Simulation summary

When HgMnSbI6 (space group P312) is calculated with r2SCAN+U+rVV10, the Hg magnetic moment is -0.22 μ_B and the Mn magnetic moment is 4.58 μ_B. We ran r2SCAN+rVV10 on RbBBr4 (space group Pmn2_1) and found that its effective mass of electrons along the crystallographic b axis is 0.67 m₀, its me* along a is 2.0 m₀ and its me* along c is 3.9 m₀. When BaLa2Ag3 (space group P4/mmm) is calculated with r2SCAN, the ΔHf is -0.2 eV per atom. When YAgIn3 (space group I4mm) is calculated with r2SCAN, the Re(ε) at 633 nm is -3.6 and the imaginary part of the dielectric function at 633 nm is 31. We ran r2SCAN on FeP4 (space group C2/c) and found that its distance between nearest phosphorus atoms is 2.16 Å and its shortest Fe–P bond length is 2.18 Å. We ran r2SCAN on Cs4Cd2PbSn (space group Amm2) and found that its average electron effective mass is 0.56 m₀. When Ca3RhCu (space group Pmmn) is calculated with r2SCAN, the absorption cross section per unit volume of a small sphere in water from 400 to 700 nm is 26 μm²/μm³ and the absorption cross section per unit volume of a small sphere in water from 700 to 1350 nm is 7.3 μm²/μm³. When WNiB (space group Pnma) is calculated with r2SCAN, the reflectance at 450 nm is 51 %, the reflectance at 550 nm is 54 %, the reflectance at 633 nm is 56 % and the reflectance at 650 nm is 57 %. We ran r2SCAN+rVV10 on Cs2RbTlBi2 (space group Ibam) and found that its me* along c is 0.11 m₀, its me* along a is 0.11 m₀ and its effective mass of electrons along the crystallographic b axis is 0.17 m₀. When Sr6Pd3Ag (space group P2_1/m) is calculated with r2SCAN, the plasma frequency is 1.75 eV, the √⟨v_F²⟩ is 2.98 ×10⁵ m/s, the λ × ρ0 is 51.7 ×10⁻¹⁶ Ω m², the lowest free-carrier plasma energy is 1.45 eV, the largest principal value of ωp is 1.90 eV and the resistivity–mean free path product along the best axis is 44.4 ×10⁻¹⁶ Ω m². When Na2O (Fm-3m) is measured, the density is 2.36 g/cm³ and the bulk modulus is 55.6 GPa (synchrotron powder X-ray diffraction in a diamond anvil cell). We ran r2SCAN on antifluorite Na2O and found that its rigidity modulus is 34.7 GPa, its Young's modulus is 85.4 GPa, its Poisson's coefficient ν is 0.23, its calculated density is 2.48 g/cc, its bulk modulus is 52.6 GPa and its universal anisotropy index A^U is 0.25. We ran r2SCAN+rVV10 on Cs2CN2 (space group Immm) and found that its Cs 5p orbital occupancy per atom is 5.9, its Cs 5p-band center vs. VBM (occupied states) is -8.42 eV, its C 2p orbital occupancy per atom is 2.1, its C 2p-band center vs. VBM (occupied states) is -4.29 eV, its N 2p orbital occupancy per atom is 4.1 and its N 2p-band center vs. VBM (occupied states) is -2.48 eV. When Ni5Cu2Sb (space group I4/mmm) is calculated with r2SCAN, the Re(ε) at 633 nm is -10 and the imaginary part of the dielectric function at 633 nm is 20. When YBiTeO6 (space group P-31c) is calculated with r2SCAN, the mh* (ab plane) is 0.65 m₀ and the c-axis hole effective mass is 0.60 m₀. When Cs2KRuO4 (space group I-4) is calculated with r2SCAN, the electron eff. mass (ab plane) is 20 m₀ and the me* along c is 18 m₀. We ran r2SCAN+rVV10 on CsKGeBr4 (space group I4mm) and found that its splitting of the top two valence bands is 1.78 eV. When CdBO2(OH) (space group P2_1/c) is calculated with r2SCAN, the electric field gradient Vzz at Cd is -3.35 ×10²¹ V/m², the ηQ(Cd) is 0.77, the electric field gradient Vzz at H is 2.35 ×10²¹ V/m², the ηQ(H) is 0.14, the magnitude of the H quadrupole coupling constant is 0.163 MHz and the highest-frequency H NQR line is 0.128 MHz. We ran r2SCAN on TaW5Mo4 (space group P4/mmm) (remark: metallic, and in good metals electrons carry most of the heat) and found that its ratio of bulk modulus to shear modulus is 2.12, its longitudinal acoustic velocity is 5.54 km/s, its transverse wave speed cT is 2.98 km/s, its average sound velocity is 3.33 km/s, its Debye temp. is 393 K and its minimum lattice thermal conductivity is 1.0 W m⁻¹ K⁻¹. We ran r2SCAN on FeAl6Si2 (space group P-62m) and found that its net magnetic moment μ is 0.0 Bohr magnetons per atom. We ran r2SCAN on TaO2 (space group P2_1/c) and found that its average Bader charge of Ta is 2.57 e and its average Bader charge of O is -1.28 e. We ran r2SCAN+U on low-temperature 2H-BaMnO3 and found that its mh* (ab plane) is 5.1 m₀ and its c-axis hole effective mass is 3.3 m₀. We ran r2SCAN on Sc4MgAu5 (space group P4/mmm) and found that its ΔHf is -0.8 eV per atom. When K2MnF5·H2O (space group P2_1/m) is calculated with r2SCAN+U, the average electron effective mass is 10.00 m₀. When C15H11ClO4 (space group P2_1) is calculated with r2SCAN+rVV10, the energy above hull (E_hull) is 235 meV per atom, the energy of cohesion is 5.23 eV per atom and the calculated density is 1.56 g/cc. We ran r2SCAN on Ca2Pd3Al (space group R-3m) and found that its magnitude of the Pd quadrupole coupling constant is 180 MHz, its highest-frequency Pd NQR line is 49.6 MHz, its electric field gradient Vzz at Al is -2.21 ×10²¹ V/m², its ηQ(Al) is 0.00, its magnitude of the Al quadrupole coupling constant is 7.83 MHz and its highest-frequency Al NQR line is 2.35 MHz. We ran r2SCAN on SrCu4Ga6 (space group P-6m2) and found that its N(EF) is 0.28 per eV per atom. When TiTa4S10 (space group R3m) is calculated with r2SCAN+rVV10, the degree of transport spin polarisation is 20 %. When Sc2ZrPtO (space group P4/mmm) is calculated with r2SCAN, the elastic constant C11 is 266 GPa, the elastic constant C12 is 101 GPa, the elastic constant C13 is 87.3 GPa, the elastic constant C33 is 302 GPa, the elastic constant C44 is 64.5 GPa and the elastic constant C66 is 48.1 GPa. When Li5BiS4 (space group Immm) is calculated with r2SCAN, the hole eff. mass (a direction) is 0.37 m₀ and the hole effective mass along [010] is 0.40 m₀. When La3Al4Sn2 (space group C2/m) is calculated with r2SCAN, the CIE 1976 lightness is 74, the a* (CIELAB colour) is 3, the CIELAB b* is 1 and the CIELAB chroma C* is 4. When Pd3Te2 (space group Cmcm) is calculated with r2SCAN, the elastic constant C44 is 25.2 GPa, the elastic constant C55 is 25.8 GPa and the elastic constant C66 is 20.3 GPa. When RaLuF5 (space group C2/c) is calculated with r2SCAN, the average electron effective mass is 0.46 m₀.